Al1 In1 Mg1 O6 Sn1 (space group R3) / rSCAN (remark: doubtful: it includes the strain energy of another functional's geometry) / formation enthalpy: -2.42 eV per atom
Ag2 Na2 Se4 Th1 (space group C2/m) / DFT-PBEsol / formation enthalpy: -1.01 eV per atom
Sc5Co4Sn (space group P4/mmm) / DFT-r2SCAN (remark: doubtful: it relaxed to a cell whose proportions differ from the given one's by over 8%) / formation enthalpy: -0.39 eV per atom
ordered Mg0.2Cd0.6Hg0.2Se0.2Te0.8 (space group Cm) / DFT (LDA) (remark: doubtful: it includes the strain energy of another functional's geometry) / formation enthalpy: -0.41 eV per atom
Ba1 Br1 Cl1 H1 (space group Pm) / PET-MAD-S 1.6 (machine-learned potential) / formation enthalpy: -2.09 eV per atom
F5 Rb2 Ti1 (space group Immm) / DFT-HSE06 (remark: doubtful: it includes the strain energy of another functional's geometry) / formation enthalpy: -3.32 eV per atom
ordered LiTe0.5S1.5 (space group P21/c) / SG4 (remark: doubtful: it includes the strain energy of another functional's geometry) / formation enthalpy: -0.67 eV per atom
Ba1 Fe1 N3 (space group C2/m) / DFT-HSE06 (remark: doubtful: it includes the strain energy of another functional's geometry) / formation enthalpy: -0.14 eV per atom
ScAgSnS4 (space group Imma) / DFT (LDA) (remark: doubtful: it includes the strain energy of another functional's geometry) / formation enthalpy: -0.99 eV per atom
La4 Ni3 Pt1 (space group Pmm2) / DFT-PBEsol / formation enthalpy: -0.49 eV per atom
ordered BeZn0.25Cd0.75S0.5Te1.5 (space group Fmm2) / MACE-MPA-0 (machine-learned potential) / formation enthalpy: -0.45 eV per atom
Fe2 La1 N1 P1 (space group Cmcm) / MACE-MPA-0 (machine-learned potential) / formation enthalpy: -0.87 eV per atom
Zn2ZrTiSn2O10 (space group Cm) / DFT-r2SCAN / formation enthalpy: -2.34 eV per atom
Zn2HgS3 (space group Cmc21) / DFT-HSE06 / formation enthalpy: -0.73 eV per atom
Sn2 Y1 Zn1 (space group P4/nmm) / optB88-vdW (remark: doubtful: it includes the strain energy of another functional's geometry) / formation enthalpy: -0.45 eV per atom
Sc2Co3Al (space group P63/mmc) / DFT-PBEsol / formation enthalpy: -0.47 eV per atom
PoGa2Se4 (space group I4/m) / DFT-r2SCAN / formation enthalpy: -0.55 eV per atom
HgGeS (space group P3m1) / DFT-r2SCAN / formation enthalpy: -0.14 eV per atom
Al1 C1 Ta1 Zr1 (space group Imm2) / DFT-r2SCAN / formation enthalpy: -0.70 eV per atom
ordered ZrSe0.25S0.75 (space group I4mm) / DFT-r2SCAN / formation enthalpy: -1.59 eV per atom
Ir1 La1 O6 Sb1 (space group P312) / DFT-PBEsol / formation enthalpy: -1.84 eV per atom
Cs1 I6 Mn1 Rb1 (space group F-43m) / MS0 / formation enthalpy: -1.10 eV per atom
Sc4HfNi5 (space group P4/mmm) / DFT-HSE06 (remark: doubtful: it includes the strain energy of another functional's geometry) / formation enthalpy: -0.48 eV per atom
Ba1 Ge1 Sn1 (space group P2/c) / vdW-DF2 (remark: doubtful: it includes the strain energy of another functional's geometry) / formation enthalpy: -0.51 eV per atom
V2CdBr6 (space group C2/m) / r2SCAN+D3(BJ) / formation enthalpy: -1.36 eV per atom
In3Ga5Al2P6As4 (space group C2) / DFT-HSE06 / formation enthalpy: -0.46 eV per atom
Al1 As2 Ga3 N1 P1 (space group Cm) / rSCAN (remark: doubtful: it includes the strain energy of another functional's geometry) / formation enthalpy: -0.48 eV per atom
As1 Mg1 P1 (space group Pna21) / DFT-HSE06 / formation enthalpy: -0.40 eV per atom
Lu1 O3 Y1 (space group R3c) / DFT-r2SCAN / formation enthalpy: -3.83 eV per atom
BaPd2Ge (space group P63/mmc) / DFT-HSE06 (remark: doubtful: it includes the strain energy of another functional's geometry) / formation enthalpy: -0.78 eV per atom
Pb1 Se2 Sn1 (space group P4/nmm) / rVV10 (remark: doubtful: it includes the strain energy of another functional's geometry) / formation enthalpy: -0.51 eV per atom
gamma-cesium lead iodide / DFT-HSE06 / formation enthalpy: -1.22 eV per atom [experiment: formation enthalpy = -538.9 kJ/mol, or -1.117 eV/atom (solution calorimetry in DMSO)]